First-principles data

Calculations on V4CaO8 (C2/m, #12) with DFT-HSE06 yield a computed band gap of 1.8 eV.
Calculations on RuCaKCl6 (P-31c, #163) with r2SCAN+rVV10 yield a computed band gap of 0.7 eV.
With DFT-HSE06, we obtain for C4H12Cl3N4O2Rh (P-1, #2) a computed band gap of 4.2 eV.
Calculations on CoS2H (P21/m, #11) with r2SCAN+rVV10 yield a computed band gap of 1.1 eV.
Calculations on Rb6KO4 (P63mc) with DFT-HSE06 yield a computed band gap of 0.2 eV.
Calculations on Au2RbCs3Sb2 (Pm, #6) with DFT-HSE06 yield a computed band gap of 1.5 eV.
Calculations on GaSI (Pca21) with DFT-HSE06 yield a computed band gap of 3.2 eV.
Calculations on LaYCuZn (F-43m) with DFT-r2SCAN yield a computed band gap of 0.0 eV.
Calculations on PdTeSe3 (P-1) with DFT-HSE06 yield a computed band gap of 0.6 eV.
Calculations on MnAgO3 (Im-3, #204) with r2SCAN+U yield a computed band gap of 0.0 eV.
With DFT-r2SCAN, we obtain for Mo2AmTlO8 (P4/nnc, #126) a computed band gap of 0.6 eV.
Calculations on TaK2Te3O12 (R-3m, #166) with DFT-r2SCAN yield a computed band gap of 0.0 eV.
Calculations on CoYSr3O6 (R-3c, #167) with r2SCAN+U yield a computed band gap of 3.0 eV.
With DFT-HSE06, we obtain for Zn(NO3)2·2H2O (P21/c, #14) a computed band gap of 5.4 eV.
With DFT-HSE06, we obtain for Fe2SrF6 (C2/m, #12) a computed band gap of 3.6 eV.
In the lab, LaLuO3 (Pnma) shows an optical gap of 5.6 eV (at an unstated temperature, on a single crystal). Calculations on LaLuO3 (Pnma) with DFT-HSE06 yield a computed band gap of 6.4 eV.
Calculations on AcBr2F (R3m, #160) with DFT-HSE06 yield a computed band gap of 5.3 eV.
With DFT-HSE06, we obtain for WZrBaO6 (P-31c, #163) a computed band gap of 4.9 eV.
Calculations on ZnRu2V (P4/mmm, #123) with DFT-r2SCAN yield a computed band gap of 0.0 eV.
With DFT-HSE06, we obtain for AuCuCsS2 (Cmme, #67) a computed band gap of 0.0 eV.
With DFT-HSE06, we obtain for C18H24N2O10S2 (P-1) a computed band gap of 4.0 eV.
With DFT-HSE06, we obtain for Sn6GeF16 (C2/c, #15) a computed band gap of 4.7 eV.
With r2SCAN+rVV10, we obtain for C15H12ClN3O (P-1, #2) a computed band gap of 3.0 eV.
Calculations on AuZnBi (R-3m) with r2SCAN+rVV10 yield a computed band gap of 0.0 eV.
With DFT-HSE06, we obtain for GaSrAs (Pnma, #62) a computed band gap of 0.0 eV.
With DFT-HSE06, we obtain for AgBrF (C2/c, #15) a computed band gap of 0.0 eV.
Calculations on CrCl2F4 (C2/m, #12) with r2SCAN+rVV10 yield a computed band gap of 0.0 eV.
With DFT-HSE06, we obtain for Na6TlF12 (R-3) a computed band gap of 2.8 eV.
Calculations on Cu2MgMn3O8 (P4332) with DFT-HSE06 yield a computed band gap of 0.8 eV.
Calculations on CoC2O4·4H2O (P-1) with r2SCAN+U+rVV10 yield a computed band gap of 3.4 eV.
Experiment gives Ni3TeO6 (R3) an optical gap of 2.6 eV (roughly, the onset of strong interband transitions, at 4.2 and 300 K, from optical transmittance, on a single crystal). With DFT-HSE06, we obtain for Ni3TeO6 (P21/c, #14) a computed band gap of 3.5 eV.
With r2SCAN+rVV10, we obtain for C6H5Cl3KNO5Ru (P-1) a computed band gap of 2.3 eV.